[r²SCAN+rVV10] TiV2S7 (P2_1/m, monoclinic) (remark: the magnetic order is undecided): maximum local magnetic moment = 1.24 Bohr magnetons, saturation magnetization = 0.13 T, magnitude of the spin polarization at the Fermi level = 82 %, lowest energy among non-FM spin configurations, referenced to FM = 0.0 meV per magnetic atom
[HSE06] LiLa2YHfTiO9 (P-1, triclinic): theoretical direct band gap = 5.21 eV, theoretical E_g (with SOC) = 5.21 eV
[QSGW with the vertex] tricadmium diphosphide (R-3, rhombohedral): bandgap E_g (QSGW + vertex) = 0.41 eV, minimum direct band gap from QSGW with vertex corrections = 0.41 eV; vs experimental value: Cd3P2 (tetragonal, P42/nmc): band gap 0.55 eV (low (cryogenic) temperature)
[r²SCAN+rVV10] Cu2PSe4F (P2_12_12, orthorhombic): formation enthalpy = -0.53 eV per atom
[r²SCAN+U] CoInO3 (P6_3mc, hexagonal): shear modulus = 75 GPa, modulus of elasticity = 197 GPa
[r²SCAN+rVV10] Na2TeI6 (Fddd, orthorhombic): shear modulus = 5 GPa, modulus of elasticity = 14 GPa
[r²SCAN+U+rVV10] NiH6C4O6 (P2_1/c, monoclinic): mean atomic volume = 8.6 Å^3/atom; vs experimental value: volume 9.56 Å³/atom (298 K, diffraction)
[r2SCAN] VMn3Co8Si4 (Pm-3m), (100) surface: surface energy σ = 2.72 J m⁻²
[r²SCAN+U] MgFe2Al2HfV2O12 (P1): ρ_calc = 5.46 g/cc, E_hull (compound itself excluded from the hull) = 65 meV atom⁻¹
[r2SCAN] AuGaZrO4 (Cm, monoclinic): net magnetization = 0.00 μB/atom
[r2SCAN] V3BC2 (C2, monoclinic): mean atomic volume = 9.3 Å^3/atom
[r2SCAN] Hf2CuSi3 (Pmmn, orthorhombic): mean atomic volume = 15.6 Å^3/atom
[HSE06] Be2(NO3)3F (C2, monoclinic): theoretical direct band gap = 5.74 eV
[r²SCAN+rVV10] Al2BiP (I-42d, tetragonal): bulk modulus B = 66 GPa
[HSE06] Fe2O(PO4) (P4122): mean altermagnetic spin-splitting energy calculated with the HSE06 hybrid functional = 0.358 eV
[r²SCAN+U] NaSr2CrF8 (P2_1/c, monoclinic) (remark: the magnetic order is undecided): net magnetization = 0.25 μB/atom
[r2SCAN] BaY2Mg2C3 (Pm, monoclinic): formation enthalpy = -0.19 eV per atom
[r²SCAN+rVV10] Mn2InCrS6 (C2/c, monoclinic): mean atomic volume = 19.9 Å^3/atom
[r2SCAN] PtAu2MoO6 (C2, monoclinic): formation enthalpy = -0.99 eV per atom
[r²SCAN+rVV10] Zr2SiSe6 (Pm, monoclinic): mean atomic volume = 26.3 Å^3/atom
[r2SCAN] ZnPtO2 (P4_12_12, tetragonal): formation enthalpy = -1.03 eV per atom
[r²SCAN+rVV10] Bi2PN (P21): ρ_calc = 7.84 g/cc, E_hull (compound itself excluded from the hull) = 170 meV atom⁻¹, cohesion energy = 3.37 eV per atom, density of states at the Fermi level = 0.00 per eV per atom
[r²SCAN+rVV10] bismuth orthoborate (R-3c, rhombohedral): net magnetization = 0.00 μB/atom
[r2SCAN] CrMn2SiC (Cmcm): mean atomic volume = 11.2 Å^3/atom
[r2SCAN] Lu2RuO6 (I4_1/acd, tetragonal): ρ_calc = 8.32 g/cc, E_hull (compound itself excluded from the hull) = 61 meV atom⁻¹, cohesion energy = 6.09 eV per atom
[r2SCAN] BeB9O13(OH)3 (P1, triclinic): average sound velocity v_m = 7.48 km/s, longitudinal sound velocity along the fastest direction = 12.07 km/s, minimum acoustic velocity v_min over all propagation directions = 5.96 km/s, polycrystalline specific acoustic impedance ρv_L = 31.5 MRayl, minimum lattice thermal conductivity at 300 K (Cahill model) = 1.96 W/(m K)
[r2SCAN] W3Ni3SiP2 (P-62m): shear modulus = 105 GPa, modulus of elasticity = 279 GPa
[r2SCAN] TaFe2Rh (P3m1, trigonal) (remark: the magnetic order is undecided): maximum local magnetic moment = 2.67 Bohr magnetons, saturation magnetization = 0.00 T, magnitude of the spin polarization at the Fermi level = 0.00 %, lowest energy among non-FM spin configurations, referenced to FM = -33 meV per magnetic atom
[r²SCAN+U] V3Tc2O10 (P42/mnm): theoretical E_gap = 0.06 eV
[PBEsol+DMFT at 600 K] MgFe4O5 (P-1, triclinic): magnetic-ion contribution to the states at the poorer edge of the DMFT gap (0 if there is no gap or a wide band sets it) = 0.00 %
[r²SCAN+rVV10] HfSbSiSe6 (C2/m): mean atomic volume = 26.9 Å^3/atom
[derived from the RPA on the spins' coupling (on r²SCAN+U's orbitals)] Ni7Fe22O40 (P-1, triclinic): absolute RPA energy difference between the ferromagnetic state and the lowest-energy competing magnetic order = 225 meV per magnetic atom